Calculated properties

1. rhombohedral Bi₂Se₃ in R-3m, no. 166: rev-vdW-DF2 volume 29 Å³/atom [experiment: volume 28.38 Å³/atom (diffraction)]
2. K₂SiO₃ in Cmce, no. 64: DFT (r2SCAN) shear modulus 27 GPa, Young's modulus 67 GPa
3. CuInTe₂ in P4₁2₁2, no. 92: r²SCAN+rVV10 magnetic moment 0.0 μB/atom
4. Sc₄Ir₇As₆ in Im-3m, no. 229, (110)-oriented surface: DFT (r2SCAN) surface energy 1.2 J/m2
5. Mg₅W₂N₇ in C2/m, no. 12: a learned potential, on a structure that the potential relaxed and DFT didn't volume by a learned potential, on a structure that it relaxed and DFT didn't 10.04 Å³ per atom, formation energy by a learned potential, on a structure that it relaxed and DFT didn't -0.848 eV per atom, energy above rivals by a learned potential, on a structure that it relaxed and DFT didn't 93 meV per atom
6. A15 Nb₃Ge in Pm-3n, no. 223: DFT (r2SCAN) shear modulus 58 GPa, Young's modulus 158 GPa
7. Be₂SiC₂ in P4₂/nmc, no. 137: the study of doping limits (r²SCAN, against HSE06's band edges) p-type doping limit above the valence-band top 0.60 eV, n-type doping limit below the conduction-band bottom 0.02 eV
8. InTaN₂ in Pbca, no. 61: DFT (r2SCAN) density 7.66 g/cm³, energy above competing phases 238 meV/atom, cohesive energy 5.61 eV/atom
9. TaVO₅ in Pnma, no. 62, (100)-oriented surface: DFT (r2SCAN) surface energy 0.5 J/m2
10. SrAu₂F₈ in I-4, no. 82: r²SCAN+rVV10 bulk modulus 36 GPa
11. TiCoGe in P-62m, no. 189, (20-21)-oriented surface: DFT (r2SCAN) surface energy 2.0 J/m2
12. Si3SbAs2 in C2/m: hybrid DFT (HSE06) calculated band gap 1.5 eV
13. VO in C2/m: DFT (r2SCAN) shear modulus 94 GPa, Young's modulus 235 GPa
14. Ca2VWO6 in P21/c, (001) surface: r²SCAN+U surface energy 1.4 J/m2
15. ordered LiTa₀.₂₅Nb₀.₇₅O₃ in R3, no. 146: DFT (r2SCAN) calculated band gap 4.0 eV [experiment: LiTa0.25Nb0.75O3 (alloy, R3c): band gap 4.1 eV (diffuse reflectance)]
16. ordered Ge₀.₂₅Si₀.₇₅ in Pmma, no. 51: r²SCAN+rVV10 density 3.15 g/cm³, energy above competing phases 6 meV/atom, cohesive energy 4.62 eV/atom
17. GaSbTe₂ in Pnma, no. 62: r²SCAN+rVV10 shear modulus 13 GPa, Young's modulus 32 GPa
18. LaHgBi2 in P4/mmm: r²SCAN+rVV10 shear modulus 21 GPa, Young's modulus 57 GPa
19. BeSiAs₂ in Pna2₁, no. 33, hydrogen in an interstitial position (Hᵢ): the study of a defect in HSE06 (with r²SCAN's lattice and size correction) defect's donor level by HSE06, below the conduction-band bottom 0.92 eV, defect's acceptor level by HSE06, above the valence-band top 0.62 eV, defect's deepest level by HSE06, from the nearer band edge 0.62 eV, formation energy of interstitial H⁺ at the valence-band top, from H2 gas, by HSE06 1.46 eV
20. CoS in F-43m, no. 216: DFT-PBEsol bulk modulus 145 GPa
21. Bi₁₂MnO₂₀ in I222, no. 23: DFT (r2SCAN) density 9.03 g/cm³, energy above competing phases 19 meV/atom, cohesive energy 3.98 eV/atom
22. Mg₈Ni₁₅RuIn₈ in F-43m, no. 216: DFT (r2SCAN) largest atomic moment 0.53 μB, magnetisation 0.10 T, size of the spin polarisation at Fermi level 25 %, lead of parallel spins over the best other order 8 meV per magnetic atom
23. Ti₂SiC in P6₃/mmc, no. 194, (10-12)-oriented surface: r²SCAN+rVV10 surface energy 2.7 J/m2
24. Y₅SiSe₄ in Immm, no. 71, (010)-oriented surface: DFT (r2SCAN) surface energy 0.6 J/m2
25. BaH₂S₄ in P2₁, no. 4: an optimally tuned hybrid (PBE-based) tuned share of exact exchange at short range 29.9 %, spread of the Wannier function that it's tuned on 2.27 Å²
26. ordered Mg₀.₅Hg₀.₅Te in R-3m, no. 166: r²SCAN+rVV10 density 7.32 g/cm³, energy above competing phases 147 meV/atom, cohesive energy 2.34 eV/atom, states at Fermi level 0.46 per eV per atom
27. Nb₅H₄S₂ in I4/mmm, no. 139: DFT-PBEsol formation energy -0.5 eV/atom
28. InZr₂AsTe₂ in P-3m1, no. 164: r²SCAN+rVV10 energy above competing phases 37 meV/atom, states at Fermi level 0.28 per eV per atom
29. MgNiPt4Zn4 in Pm: DFT (r2SCAN) volume 14 Å³/atom
30. ScAl(BO₃)₂ in R-3, no. 148: hybrid DFT (HSE06) magnetic moment 0.0 μB/atom
31. NiPt₂Cu in P4/mmm, no. 123: DFT (r2SCAN) largest atomic moment 0.94 μB, magnetisation 0.30 T, size of the spin polarisation at Fermi level 37 %, lead of parallel spins over the best other order 5 meV per magnetic atom
32. Pt₈Cu₇In₃ in Cmmm, no. 65, (331)-oriented surface: r²SCAN+rVV10 work function 5.0 eV